Simulation summary

## LaNiAl4Ge2 (R-3m), +2% biaxial strain in the (0001) plane, other dimensions held
HISS+SOC results
calculated Eg: 0.00 eV

## 2H-MoTe2 (P63/mmc), +3% shear strain between [1-100] and [0001]
GW (G₀W₀@PBEsol) results
calculated minimum direct band gap: 1.274 eV
measured: MoTe2 (P63/mmc): smallest direct gap = 1.06 eV (roughly, as the A exciton's energy, at an unstated temperature, by spectroscopic ellipsometry, on exfoliated multilayer flakes)

## CuAgCdSnSSe3 (#1)
r²SCAN50 results
cell volume per atom: 25.1 A^3/atom

## Lu3ScB8 (lutetium scandium boride) (#191), +2% biaxial strain in the (11-20) plane
rev-vdW-DF2 results
cell volume per atom: 11.1 A^3/atom

## W2Mo4RuRh (Pmmm)
HSE results
N(E) within ~0.2 eV of EF: 0.811 states/eV per atom

## GdScO2 (R-3m)
HSE results
net magnetization: 1.75 μB/atom

## HfTaPd10 intermetallic (#12)
TM results
cell volume per atom: 15.2 A^3/atom

## Sr4SSe3 (#123)
r²SCAN results
remark: without LO-TO splitting
highest phonon wavenumber at q = 0 (without LO–TO splitting): 225 1/cm

## CdAl4P4Te (#160)
HISS results
calculated minimum direct band gap: 2.054 eV

## VFe4Pd (F-43m)
GGA-PBEsol results
remark: doubtful
ΔEf: -0.08 eV atom⁻¹

## La2Rh intermetallic (#225)
optB88-vdW results
cell volume per atom: 29.3 A^3/atom

## Cu2InGaTe4 (copper indium gallium telluride) (#121), +1.5% biaxial strain in the (001) plane, other dimensions held
HSE results
calculated Eg: 0.71 eV
measured: Cu2InGaTe4 (alloy, I-42d): band gap = 1.27 eV (film, optical absorption)

## cubic perovskite SrFeO3 (Pm-3m), +3% uniaxial strain along [001]
GGA-PBEsol results
remark: without LO-TO splitting
highest phonon wavenumber at q = 0 (without LO–TO splitting): 549 1/cm
measured: unstrained SrFeO3 (cubic perovskite, Pm-3m): highest zone-centre phonon = 559 cm⁻¹ (300 K, far-infrared ellipsometry)

## Cs5H3F2 (#12), -1.2% biaxial strain in the (001) plane
HSE results
calculated minimum direct band gap: 3.894 eV

## RbNaZn2As2 (rubidium sodium zinc arsenide) (#164)
GGA-PBEsol results
elastic constant C13: 11.43 GPa
elastic constant C33: 36.93 GPa
elastic constant C44: 15.72 GPa
Poisson's ratio νH in the Hill approximation: 0.220
longitudinal wave velocity of the polycrystalline aggregate: 3.959 km/s
transverse elastic wave velocity in the polycrystal: 2.372 km/s

## PtNO2F6 (#65), at 3 GPa
r²SCAN+D3(BJ) results
remark: doubtful: two programs disagree under rVV10
cell parameter a: 6.305 Å
relative volume variation: -9.023 %

## CrGe (chromium germanide) (#198), +0.5% biaxial strain in the (001) plane
HISS results
remark: doubtful
cell volume per atom: 16.9 A^3/atom

## CaLa2Au intermetallic (#166)
GGA-PBEsol results
elastic constant C13: 16.70 GPa
elastic constant C33: 48.80 GPa
elastic constant C44: 15.45 GPa
Poisson's ratio νH in the Hill approximation: 0.334
longitudinal wave velocity of the polycrystalline aggregate: 2.302 km/s
transverse elastic wave velocity in the polycrystal: 1.149 km/s

## MgMoN2 (P63/mmc), -1.5% biaxial strain in the (10-10) plane
HSE results
calculated minimum direct band gap: 2.215 eV

## VO2(R), at 10 GPa
LDA results
lowest zone-center optical phonon frequency (negative if imaginary): -169.1 1/cm

## SnSi2 (Imma), at 0.5 GPa
r²SCAN results
distance from tin to the furthest atom in its first coordination sphere: 2.749 Å
relative volume variation: -0.687 %

## zinc-blende GaN (#216), at 6 GPa
r²SCAN results
remark: without LO-TO splitting
highest phonon wavenumber at q = 0 (without LO–TO splitting): 573 1/cm
measured: GaN (F-43m) at ambient pressure: highest zone-centre phonon = 552 cm⁻¹

## Ti2NbSn intermetallic (#225)
GGA-PBEsol results
ΔEf: -0.31 eV atom⁻¹

## Co2ZnSn intermetallic (#225), +2.4% biaxial strain in the (110) plane, other dimensions held
PET-OMat-S (machine-learned potential) results
lowest zone-center optical phonon frequency (negative if imaginary): 140.6 1/cm